Calculated properties

Calculations on monoclinic CoNi₃SiPb₃ [Pm] with r2SCAN yield a calculated band gap of 0.00 eV. With PET-OMat-S (machine-learned potential), we obtain for trigonal GaAlSbBi [P3m1] a volume per atom of 31.9 Å³/atom. Calculations on tetragonal intermetallic PbGa₄ [P4/nbm] with AM05 yield a formation energy from the elements of 0.07 eV/atom. With WC, we obtain for cubic intermetallic CoTi [Pm3̄m] (remark: not the ground state) a density of states N(E) averaged over approximately E_F ± 0.2 eV of 1.060 states/eV per atom, a spin polarization ratio near the Fermi energy of 16.27 % and a largest local magnetic moment (spin contribution) of 0.726 μ_B. Calculations on trigonal Ge₇C [P3m1] with PBEsol yield a crystal density of 5.365 g/cc, an avg. NN distance r_NN of 2.286 Å, a unit cell dimension a of 3.830 Å, a lattice parameter c of 12.68 Å and a mean distance between the carbon site and the 4 closest atoms of 2.214 Å. Calculations on tetragonal ZnV₂O₄ (zinc vanadium oxide) [I4₁/amd] (uniaxially strained by +1.2% along [110]) with PBE yield a density of states N(E) averaged over approximately E_F ± 0.4 eV of 0.635 states/eV per atom, a largest local magnetic moment (spin contribution) of 1.338 μ_B, a strain energy E_s of 0.614 meV atom⁻¹ and a uniaxial stress (tension positive) of 1.677 GPa. As measured, unstrained ZnV2O4 (I41/amd) has an ordered moment of 0.65 μB (for V, 1.8 K, neutron powder diffraction). With LDA, we obtain for orthorhombic ordered Ge₀.₂₅Si₀.₇₅ [Pmm2] (2 GPa) a directionally averaged hole effective mass (harmonic mean) of 0.185 m0. With PBE, we obtain for orthorhombic ordered In₀.₂₅Al₀.₇₅Sb [Amm2] (uniaxially strained by +2% along [001]) a directionally averaged hole effective mass (harmonic mean) of 0.100 m0, a strain energy E_s of 1.917 meV atom⁻¹ and a uniaxial stress (tension positive) of 1.002 GPa. Calculations on fluorite-type nickel disilicide (4 GPa) with PBEsol yield a lowest optical phonon frequency at Γ (imaginary shown as negative) of 325.3 cm-1. Calculations on tetragonal hafnium silicate [I4₁md] with r2SCAN (remark: doubtful: it includes the strain energy of another functional's geometry) yield a formation energy from the elements of -3.23 eV/atom. In the lab, HfSiO4 (hafnon (zircon structure), I41/amd) shows a formation enthalpy of -2050.6 kJ/mol, or -3.5422 eV/atom (298 K, drop solution calorimetry). With PBE, we obtain for tetragonal ScSnSe₂I [I4̄m2] (uniaxially strained by +2% along [001]) (remark: without LO-TO splitting) an ω_max(Γ) of 241 cm-1. With PBE, we obtain for trigonal ordered Cd₀.₅Zn₀.₅S [P3m1] (+3% equibiaxial strain in (0001)) a volume per atom of 24.0 Å³/atom. With PBE, we obtain for a free-standing 2D crystal of TiSnS₄ (titanium tin sulfide) (strained +3% along both in-plane axes) a CBM depth below vacuum of 6.35 eV. With LDA, we obtain for hexagonal ordered Mg₀.₅Zn₀.₅Se [P6₃mc] a volume per atom of 23.5 Å³/atom. Calculations on TiAl [R-3m] with PBE yield a crystal density of 3.698 g/cc, an avg. NN distance r_NN of 2.866 Å, a unit cell dimension a of 2.884 Å, a lattice parameter c of 14.00 Å and a minimum nearest-neighbour distance for Al of 2.866 Å. In the lab, TiAl (P4/mmm) shows a density of 3.9 g/cm³. With PBEsol+D3, we obtain for MgZnSiO4 [I212121] (+3% shear strain between [010] and [100]) (remark: doubtful) a directionally averaged hole effective mass (harmonic mean) of 3.175 m0. With PBE, we obtain for CaCdFe4O8 [R3m] a density of states N(E) averaged over approximately E_F ± 0.4 eV of 0.478 states/eV per atom, a spin polarization ratio near the Fermi energy of -26.74 % and a largest local magnetic moment (spin contribution) of 3.525 μ_B. With PBE+D3, we obtain for CuPt-ordered In₀.₅Ga₀.₅P [R3m] (-2.4% equibiaxial strain in (101̄0)) a calculated band gap of 0.53 eV. Experimentally, unstrained In0.5Ga0.5P (R3m) has a band gap of 1.8 eV (spontaneously ordered sample, approximate value). Calculations on trigonal TaNbC (tantalum niobium carbide) [P3m1] (-1.5% equibiaxial strain in (112̄0)) with PBE yield a N(E_F) of 0.263 states/eV per atom, a strain energy E_s of 10.21 meV atom⁻¹ and an avg. in-plane stress (+ = tension) of -7.778 GPa. Calculations on rhombohedral LAO [R3̄c] with PET-OMat-S (machine-learned potential) yield a volume per atom of 11.1 Å³/atom. In experiments on it, the volume is 10.85 Å³/atom (diffraction). Calculations on orthorhombic Ta₂VMoS₈ (tantalum vanadium molybdenum sulfide) [Pmm2] with LDA yield a density of states N(E) averaged over approximately E_F ± 0.4 eV of 0.539 states/eV per atom. Calculations on rhombohedral magnesium metasilicate [R32] with PBEsol yield a calculated smallest direct gap of 5.280 eV. As measured, MgSiO3 (enstatite, Pbca) has a band gap of 8.8 eV (300 K, normal-incidence specular reflectance). Calculations on hexagonal MoSSe [P6̄m2] (ordered P6̄m2 structure with 5% unlike-atom pairs) with LDA yield a calculated band gap of 0.34 eV. When MoSSe (P3m1) is measured, the band gap is 1.96 eV (film, 1 layer, 13 K, scanning tunnelling spectroscopy). With PW91, we obtain for layered lithium nickel oxide [R3̄m] (+0.75% equibiaxial strain in (0001)) an average Fermi velocity of 1.584 10⁵ m/s, a spin polarization ratio near the Fermi energy of 100 % and a largest local magnetic moment (spin contribution) of 0.788 μ_B.